orthorhombic Bi2 S1 Se2 (Pnma) was studied in strained cells' stresses (r²SCAN+rVV10), where its longitudinal modulus, as AMSET was given it equals 57 GPa.

RbPrZnS3 (Pnma) was studied in r²SCAN+rVV10, where its energy of formation equals -1.7 eV per atom.

cubic Cd1 S1 Se1 (P2_13) was studied in HSE06, where its calculated least direct gap equals 2.06 eV.

tetragonal Ba4 In2 Se5 Te2 (P4/mbm) was studied in AMSET without the carriers' screening of phonons (r²SCAN's bands fitted to HSE06's, with spin-orbit coupling), where its mobility of holes at 900 K by AMSET equals 1 cm²/(V s), its peak power factor with holes at 900 K by AMSET equals 2.4 μW/(cm K²), its Seebeck coefficient with 10¹⁹ holes per cm³ at 900 K by AMSET equals 498 μV/K, its peak figure of merit with holes at 900 K for an assumed lattice equals 0.20, its mobility of holes at 900 K by AMSET along the second-best axis equals 2 cm²/(V s) and its rate at which polar phonons scatter holes in the pure crystal at 900 K equals 731.4 per ps.

Within r²SCAN, La2PdO4 (Cmce) (no spin) is found to have a volume of 15 Å³ per atom. When La2PdO4 (I4/mmm) is measured, the volume is 14.82 Å³/atom (diffraction).

Within r²SCAN, L12 ScAl3 (Pm-3m) (spin-orbit: if heavy) is found to have a logarithmic mean energy of the phonons that couple of 29.6 meV and a product of λ and the phonons' mean square energy in r2SCAN, with any correction for spin-orbit coupling of 206 meV².

a (111)-oriented monoclinic K2 Mn1 O7 V2 surface (C2/c) was studied in r²SCAN+rVV10, where its surface energy equals 0.6 J/m².

SrGa2P2 (P2/m) was studied in r²SCAN, where its net moment equals 0.0 μB per atom.

Within HSE06, orthorhombic Al1 B1 Ca1 O4 (Cccm) is found to have a calculated band gap of 6.3 eV.

Within r²SCAN+U, Hf3V4O16 (P-1) is found to have a bulk modulus of 142 GPa.

a (10-12)-oriented hexagonal Be1 Sc1 Si1 surface (P6_3/mmc) was studied in r²SCAN+rVV10, where its work function equals 4.2 eV.

orthorhombic Bi2 Hf4 Ir3 Pt2 Sc1 Sn2 Te1 (Imm2) was studied in r²SCAN, where its net moment equals 0.0 μB per atom.

Within r²SCAN, SrHg3Ti4O12 (C2/m) is found to have an energy of formation of -2.4 eV per atom.

Within r²SCAN, tetragonal As4 La1 Ni4 Y1 (P4/mmm) is found to have a ratio of the second-greatest to the greatest of the three principal plasma energies of 0.94, a share of sunlight that a flat surface absorbs of 45 %, a transmittance of daylight through a film 10 nm thick of 37 %, a plasmonic quality −ε1/ε2 at 633 nm of 0.09, a reflectance at 633 nm of 53 % and a contrast of the reflectance between polarisations at 633 nm of 21 points.

Within r²SCAN, tetragonal GeP (I4mm) is found to have an energy of formation of 0.1 eV per atom. In experiments on GeP (C2/m), the formation enthalpy is -21 kJ/mol (298.15 K).

monoclinic Ca1 Mg5 N6 O2 Ta2 (Pm) was studied in r²SCAN, where its hydrostatic piezoelectric coefficient equals 10.8 pC/N, its largest piezoelectric shear coefficient equals 124.6 pC/N and its largest coupling of a shear thickness vibration equals 60.8 %.

Within HSE06, cubic As1 Ba1 Hg1 K1 (F-43m) is found to have a calculated band gap of 1.1 eV.

NaLiYScSeS3 (R-3m) was studied in r²SCAN with the gap of HSE06, with independent particles, where its film's extinction coefficient k at 193 nm equals 1.17 and its film's refractive index n at 193 nm equals 2.24.

Within r²SCAN, CaLa2Ta2N6 (I4/mmm) is found to have a volume of 15 Å³ per atom.

rhombohedral H6 Ir1 Y1 (R-3m) was studied in r²SCAN, where its bulk modulus equals 85 GPa.

Within r²SCAN, tetragonal Be2 Cu1 Ga1 Te4 (I-42m) is found to have a shear modulus of 34 GPa and a Young's modulus of 86 GPa.

rhombohedral Mo6 Se8 Th1 (R-3) was studied in r²SCAN+rVV10, where its energy of formation equals -0.9 eV per atom.

MgBeTi2V2O8 (C2221) was studied in r²SCAN+U, where its largest atomic moment equals 1.80 μB, its magnetisation equals 0.00 T and its lead of parallel spins over the best other order equals -231.4 meV per magnetic atom.

monoclinic Ca2 Ge3 O8 (C2/m) was studied in HSE06, where its calculated least direct gap equals 5.38 eV.

Within r²SCAN+rVV10, K2NaSb (F-43m) is found to have a shear modulus of 10 GPa and a Young's modulus of 25 GPa.

trigonal Al4 Ga1 N5 (P3m1) was studied in HISS, where its calculated band gap by HISS equals 4.16 eV and its calculated excess of the least direct gap over the band gap by HISS equals 0.12 eV.

Within Boltzmann equation in r²SCAN, with Bi's mass set to 121.8, rhombohedral Bi3 Cd3 Cu9 S13 Sn1 (R3) (temperature: 300, mass of: Bi, mass: 121.8) is found to have a mean lattice thermal conductivity at 300 K by the Boltzmann equation in r2SCAN, with one element's mass changed of 0.84 W/(m K), a lattice thermal conductivity in its best direction at 300 K by the Boltzmann equation in r2SCAN, with one element's mass changed of 0.85 W/(m K), a lattice thermal conductivity in its worst direction at 300 K by the Boltzmann equation in r2SCAN, with one element's mass changed of 0.84 W/(m K), a ratio of the best direction's lattice thermal conductivity to the worst's at 300 K by the Boltzmann equation in r2SCAN, with one element's mass changed of 1.01, a mean lattice thermal conductivity with one isotope of each element at 300 K by the Boltzmann equation in r2SCAN, with one element's mass changed of 0.84 W/(m K) and a mean width of the phonons, as a share of their frequency, at 300 K by the Boltzmann equation in r2SCAN, with one element's mass changed of 4.70 %.

Within r²SCAN+rVV10, a (100)-oriented monoclinic Cs3 Sb8 Ta1 surface (C2) is found to have an ionization potential of 3.5 eV.

orthorhombic Au1 Ca2 Cu9 (Immm) was studied in r²SCAN, where its energy of formation equals -0.2 eV per atom.

a (130)-oriented hollandite KIr4O8 surface (I4/m) was studied in PBEsol, where its work function equals 5.2 eV.

The (20-25) surface of In2Al3BiSb4 (R3m) was studied in r²SCAN+rVV10, where its surface energy equals 0.7 J/m².

rhombohedral Ba1 Sn1 Te2 (R-3m) was studied in r²SCAN, where its bulk modulus equals 36 GPa.